DFT results

Compound; Symmetry; Case; experimental value; Functional; Remark; Result
Be2C2Ti; I4/mmm; -; -; r²SCAN; -; K_0 238 GPa
Co2Lu2Mg3; Cmmm; -; -; r²SCAN; -; E_form -0.1 eV per atom
AlBeS4Sc; Pnma; -; -; r²SCANh; -; "calculated lowest direct bandgap 2.42 eV; density ρ 2.46 g/cm^3; energy relative to competing phases 34 meV atom⁻¹"
Cl6Cs2MnNa; P4_2/mnm; -; -; PBE; -; calculated bandgap 0.4 eV
B4HfIr3; P6_3/m; -; -; r²SCAN; -; "density ρ 15.20 g/cm^3; energy relative to competing phases 20 meV atom⁻¹; atomisation energy per atom 7.12 eV per atom; density of states at the Fermi energy 0.29 per eV per atom"
ILuO; Pnma; -; -; r²SCAN+rVV10; -; "shear modulus of elasticity 20 GPa; Young's modulus (Y) 53 GPa"
Ir2SnSr2; C2/c; -; -; r²SCAN; -; "density ρ 9.09 g/cm^3; atomisation energy per atom 4.77 eV per atom; density of states at the Fermi energy 0.19 per eV per atom"
CdI2-type I2Mn; -; -; density 5.04 g/cm³ (CdI2 type, from neutron lattice constants); r²SCAN+U+rVV10; -; "density ρ 5.04 g/cm^3; energy relative to competing phases -377 meV atom⁻¹"
H6O10S2Sr; R-3; -; -; r²SCAN+rVV10; -; E_form -1.6 eV per atom
Sc2CoAl4Ge2; I4/mmm; -; -; r²SCAN; -; K_0 106 GPa
LiCrH2; P4/mmm; -; -; r²SCAN; -; atomic volume 10 A^3/atom
Tl2CdSnSe4; P4/nbm; -; -; a Pourbaix diagram (r²SCAN+rVV10, with tabulated energies of ions and oxides); -; "worst-case fractional loss of atoms except O and H by dissolution or volatilisation at pH 7 for potentials from −0.7 to 0.7 V 88 %; volume of O-bearing solid corrosion products normalised to the parent volume where the parent is least stable in the −0.7 to 0.7 V window at pH 7 0.2; largest thermodynamic driving force for aqueous decomposition at pH 7 over the −0.7 to 0.7 V potential window 0.62 eV per atom"
Cl2CuSe6; P-1; -; -; r²SCAN+rVV10; -; E_form -0.2 eV per atom
Ga2Np; C2/m; -; -; r²SCAN; -; atomic volume 22 A^3/atom
LiMo3Se3; Pmna; -; -; r²SCAN; -; magnetic moment 0.0 μB/atom
PtXeF8; P-1; -; -; r²SCAN; -; atomic volume 16 A^3/atom
AgNbF7; P1; -; -; r²SCAN; the magnetic order is undecided; "maximum local magnetic moment 0.60 μ_B; μ_0M 0.09 T; magnetic energy difference ΔE = E_other − E_FM (lowest-energy other order) -0.2 meV per magnetic atom"
CoLiO8S2; C2/m; -; -; PBE+U; -; atomic volume 12 A^3/atom
NaNi2O6Te; C2; -; -; r²SCAN+rVV10; -; E_form -1.3 eV per atom
Mn6Ni16Si7; Fm-3m; -; volume 11.96 Å³/atom (diffraction); r²SCAN; -; atomic volume 12 A^3/atom
P3SU3; Cc; -; -; r²SCAN; -; atomic volume 21 A^3/atom
Tl2Ag3InTe4; Pmn21; -; -; PBEsol; -; density ρ 7.85 g/cm^3
BiEu3O6; R3; -; -; r²SCAN+rVV10; -; E_form -2.7 eV per atom
GeLiMnPd; F-43m; -; -; r²SCAN; -; atomic volume 14 A^3/atom
Rh5Sm; P6/mmm; -; -; PBE; -; K_0 178 GPa
anatase O2Ti; -; -; formation enthalpy -938.92 kJ/mol (anatase, 298 K); PBE; -; E_form -3.0 eV per atom
alpha-MoSi2; I4/mmm; compare: mixture; volume 13.42 Å³/atom (diffraction), formation enthalpy -134 kJ/mol (298 K); PBEsol; -; "GGA-PBEsol atomic volume 13.27 A^3/atom; PBEsol formation energy -0.604 eV per atom"
Cd2Te3Tl2; Pnnm; -; -; r²SCAN; -; atomic volume 35 A^3/atom
Cl2Cs; P4_2/nmc; -; -; r²SCAN; -; atomic volume 40 A^3/atom
HgAuI3; P21; no spin; -; r²SCAN+rVV10; -; atomic volume 37 A^3/atom
Bi2O3; C2/c; -; Bi2O3 (P-421c): volume 16.88 Å³/atom (diffraction); r²SCAN+rVV10; -; atomic volume 17 A^3/atom
Ba2PbRh3; P6_3/mmc; -; -; r²SCAN; -; calculated bandgap 0.0 eV